DFT results

We ran PBE+D3(BJ) on 2H-gallium(II) sulfide (under +1% of biaxial strain in the (0001) plane) and found that its calculated widest band gap in the vicinity of the Fermi level is 1.354 eV and its calculated highest occupied to lowest unoccupied eigenvalue gap is 1.354 eV. Measurements on unstrained GaS (beta, hexagonal layered, P63/mmc) find a band gap of 2.62 eV (single crystal, 10 K, optical transmission).

When ordered AlAs0.5P0.5 (space group P-4m2, No. 115) is calculated with r2SCAN+SOC, the calculated widest band gap in the vicinity of the Fermi level is 1.533 eV and the calculated highest occupied to lowest unoccupied eigenvalue gap is 1.533 eV.